Computed values

[hybrid DFT (HSE06)] EuIrGe3 [I4mm]: cell parameter a = 4.445 angstrom, c-axis length = 10.037 angstrom [experimental value: a = 4.43, c = 10.041 Å (tetragonal BaNiSn3-type, powder XRD)]
[DFT (PBEsol)] monoclinic sodium hexatitanate (Na2Ti6O13) [C2/m, no. 12]: cell parameter a = 15.071 angstrom, cell length b = 3.727 angstrom, c-axis length = 9.168 angstrom, lattice parameter β = 98.99 °
[hybrid DFT (HSE06)] monoclinic BiVO2(SeO3)2 [P21/c, no. 14] (remark: it relaxed far from the starting structure): cell parameter a = 6.998 angstrom, cell length b = 7.189 angstrom, c-axis length = 27.727 angstrom, lattice parameter β = 88.71 °
[DFT (r2SCAN)] hexagonal Sc5Ga3 [P63/mcm, no. 193]: cell parameter a = 8.080 angstrom, c-axis length = 5.948 angstrom [experimental value: a = 8.067, c = 6.036 Å (Si3Mn5 type)]
[DFT (r2SCAN)] half-Heusler HfPdSn [F-43m]: cell parameter a = 6.325 angstrom [experimental value: a = 6.299 Å (diffraction)]
[BEEF-vdW] orthorhombic EuCdGeSe4 [Ama2, no. 40]: cell parameter a = 10.952 angstrom, cell length b = 10.866 angstrom, c-axis length = 6.823 angstrom [experimental value: a = 10.752, b = 10.627, c = 6.674 Å (293 K, X-ray diffraction, on the paper's own axes)]
[BEEF-vdW] marcasite-type FeSe2 [Pnnm]: cell parameter a = 4.843 angstrom, cell length b = 5.827 angstrom, c-axis length = 3.622 angstrom [experimental value: a = 4.783, b = 5.777, c = 3.579 Å (50 K, diffraction, on the paper's own axes)]
[PBE+D3] orthorhombic cesium thiocyanate (CsSCN) [Pnma, no. 62]: cell parameter a = 8.045 angstrom, cell length b = 6.327 angstrom, c-axis length = 8.348 angstrom [experimental value: a = 7.978, b = 6.332, c = 8.332 Å (diffraction, on the paper's own axes)]
[DFT (PBE)] chalcopyrite lithium indium telluride [I-42d, no. 122]: cell parameter a = 6.525 angstrom, c-axis length = 12.806 angstrom [experimental value: a = 6.398, c = 12.46 Å]
[r²SCAN0] tetragonal Zr2Co [I4/mcm, no. 140]: cell parameter a = 6.390 angstrom, c-axis length = 5.839 angstrom [experimental value: a = 6.363, c = 5.469 Å (CuAl2 type, single crystal, single-crystal X-ray diffraction)]
[r²SCANh] orthorhombic beryllium silicon nitride [Pna21, no. 33]: cell parameter a = 4.962 angstrom, cell length b = 5.729 angstrom, c-axis length = 4.662 angstrom [experimental value: a = 2.869, c = 4.668 Å (mean value; basic cell, superstructure ignored, on the paper's own axes)]
[revTPSS] Ce3Pd3Bi4 [I-43d]: cell parameter a = 9.914 angstrom [experimental value: a = 10.052 Å (X-ray diffraction)]
[vdW-DF-cx] kyawthuite (bismuth antimonate) [C2/c, no. 15]: cell parameter a = 12.022 angstrom, cell length b = 4.949 angstrom, c-axis length = 5.475 angstrom, lattice parameter β = 106.50 ° [experimental value: b = 4.878 Å (single crystal, single-crystal XRD, on the paper's own axes)]
[HSE06+D3] half-Heusler TiCoSn: cell parameter a = 5.862 angstrom [experimental value: a = 5.997 Å (C1_b half-Heusler, 298 K)]
[PBE0] NbPt3 [P21/m]: cell parameter a = 4.881 angstrom, cell length b = 5.548 angstrom, c-axis length = 9.312 angstrom, lattice parameter β = 100.74 ° [experimental value: b = 5.537 Å (on the paper's own axes)]
[PBE+D3] beta-potassium sulfate: cell parameter a = 7.482 angstrom, cell length b = 5.771 angstrom, c-axis length = 10.090 angstrom [experimental value: a = 5.77 Å (oP28, on the paper's own axes)]
[DFT (PBE)] monoclinic K3Cr2P3S12 [P21/c, no. 14] (remark: it relaxed far from the starting structure): cell parameter a = 10.048 angstrom, cell length b = 12.858 angstrom, c-axis length = 19.585 angstrom, lattice parameter β = 113.54 °
[DFT (r2SCAN)] calcite-type GaBO3 [R-3c]: cell parameter a = 4.577 angstrom, c-axis length = 14.221 angstrom [experimental value: a = 4.571, c = 14.192 Å (single crystal, 293 K, single-crystal X-ray diffraction)]
[rVV10] β-pyrochlore RbOs2O6: cell parameter a = 10.248 angstrom [experimental value: a = 10.12 Å (beta-pyrochlore)]
[HSEsol] zvyagintsevite (Pd3Pb): cell parameter a = 4.018 angstrom [experimental value: a = 4.021 Å (Cu3Au type, alloy in Pd3Pb + Pd3Pb2 two-phase field, X-ray diffraction)]
[RPBE] LiSn2As2 [R-3m]: cell parameter a = 4.076 angstrom, c-axis length = 26.240 angstrom
[rev-vdW-DF2] rutile nickel fluoride [P42/mnm, no. 136]: cell parameter a = 4.670 angstrom, c-axis length = 3.084 angstrom [experimental value: a = 4.651, c = 3.084 Å (tetragonal)]
[HSE06+D3] triclinic K2Au2SnS4 [P-1, no. 2]: cell parameter a = 7.162 angstrom, cell length b = 8.022 angstrom, c-axis length = 8.989 angstrom, angle between the b and c axes = 72.26 °, lattice parameter β = 82.48 °, interaxial angle gamma = 68.96 °
[r²SCAN+D4] rock-salt lead selenide [Fm-3m, no. 225]: cell parameter a = 6.152 angstrom [experimental value: a = 6.125 Å (cubic)]
[DFT (r2SCAN)] MnWO4 [P2/c]: cell parameter a = 4.780 angstrom, cell length b = 5.754 angstrom, c-axis length = 4.988 angstrom, lattice parameter β = 90.93 ° [experimental value: a = 4.83, b = 5.76, c = 4.994 Å (X-ray diffraction, on the paper's own axes)]
[DFT (PBEsol)] Lu5In3 [P63/mcm]: cell parameter a = 8.758 angstrom, c-axis length = 6.270 angstrom
[rVV10] antifluorite lithium selenide [Fm-3m, no. 225]: cell parameter a = 6.016 angstrom [experimental value: a = 6.002 Å (antifluorite)]
[r²SCAN+rVV10] hexagonal cesium arsenide (Cs3As) [P63cm, no. 185]: cell parameter a = 10.652 angstrom, c-axis length = 11.097 angstrom [experimental value: a = 10.783, c = 11.147 Å (293 K, diffraction)]
[BLYP] triclinic TlInP2Se6 [P-1, no. 2] (remark: it relaxed far from the starting structure): cell parameter a = 6.812 angstrom, cell length b = 9.108 angstrom, c-axis length = 13.555 angstrom, angle between the b and c axes = 109.44 °, lattice parameter β = 99.25 °, interaxial angle gamma = 97.93 °
[r²SCAN+D3] monoclinic Pr2Te4O11 [C2/c, no. 15]: cell parameter a = 12.702 angstrom, cell length b = 5.249 angstrom, c-axis length = 16.334 angstrom, lattice parameter β = 105.98 °
[r²SCAN0] monoclinic K3Ta2AsSe11 [Cc, no. 9]: cell parameter a = 15.010 angstrom, cell length b = 13.192 angstrom, c-axis length = 10.060 angstrom, lattice parameter β = 100.08 °
[AM05] orthorhombic KV4O10 [Cmcm, no. 63]: cell parameter a = 3.651 angstrom, cell length b = 11.319 angstrom, c-axis length = 19.445 angstrom [experimental value: a = 3.678, b = 11.612, c = 18.633 Å (diffraction, on the paper's own axes)]